ordered Mg0.25Zn0.75O (P3m1, no. 156) (-1% isotropic strain within the (0001) plane) was studied in HSE06@PBE, where its theoretical band-gap energy equals 3.0 eV. Measurements on Mg0.25Zn0.75O (alloy, wurtzite, P63mc) find a band gap of 3.8 eV (film, 300 K, optical absorption).

SnBr4 (P-43m, no. 215) was studied in GLLB-SC, where its theoretical band-gap energy equals 3.9 eV.

NbHf2O6 (P-3m1, no. 164) (+1.5% isotropic strain within the (0001) plane) was studied in r²SCAN, where its theoretical band-gap energy equals 0.0 eV.

Al2InYN4 (Pmmm, no. 47) (external pressure of 7.5 GPa) was studied in HSE06@PBE, where its theoretical band-gap energy equals 2.3 eV.

Al2GaBiSb4 (P-4m2, no. 115) was studied in HSE06, where its theoretical band-gap energy equals 0.5 eV.

Within HSE06@PBE, GeBi3InTe7 (P3m1, no. 156) (external pressure of 2 GPa) is found to have a theoretical band-gap energy of 0.3 eV.

ordered Hg0.25Cd0.75S (P3m1, no. 156) (at the lattice parameters of HgZn3S4) was studied in HSE06@PBE, where its theoretical band-gap energy equals 1.8 eV.

ordered Sn0.5Ge0.5Se (Pmc2_1, no. 26) (uniaxial [100] strain of -1%) was studied in LDA, where its theoretical band-gap energy equals 0.5 eV.